- tetragonal TiH2: DFT-PBE resistivity times mean free path, ρλ (in the basal plane) 15.63 10⁻¹⁶ Ω m², resistivity times mean free path, ρλ (along c) 13.90 10⁻¹⁶ Ω m²
- monoclinic Pb3Nb2O8 (C2): DFT-PBEsol hole mass (harmonic mean over directions) 1.157 m_e
- wurtzite BeTe (P63mc), (0001) biaxial strain, ε = -0.75%: vdW-DF-cx energy relative to the unstrained cell 1.593 meV/atom, mean in-plane stress, positive in tension -1.626 GPa
- h-BN (P63/mmc), ε_[1-100] = -0.8%, uniaxial: GW (G0W0@PBE) computed band gap 5.11 eV [experiment: unstrained BN (hexagonal, P63/mmc): band gap = 5.9 eV]
- high-temperature clinoenstatite (MgSiO3) (C2/c): DFT-PBEsol computed band gap 4.57 eV [experiment: MgSiO3 (enstatite, Pbca): band gap = 8.8 eV (300 K, normal-incidence specular reflectance)]
- ferroelectric orthorhombic HfO2, (001) biaxial strain, ε = -2.4%: PET-OMAD-S (machine-learned potential) volume 10.6 Å³ per atom [experiment: unstrained HfO2 (P21/c): volume = 11.53 Å³/atom (diffraction)]
- orthorhombic Rh2NiCu2 (Immm): SevenNet-0 (machine-learned potential) lowest optical phonon at the zone centre (negative if imaginary) 84.56 cm⁻¹
- anatase TiO2 (I41/amd), under +3% shear between [100] and [001]: GFN1-xTB (tight binding) energy relative to the unstrained cell 1.161 meV/atom, shear stress 1.303 GPa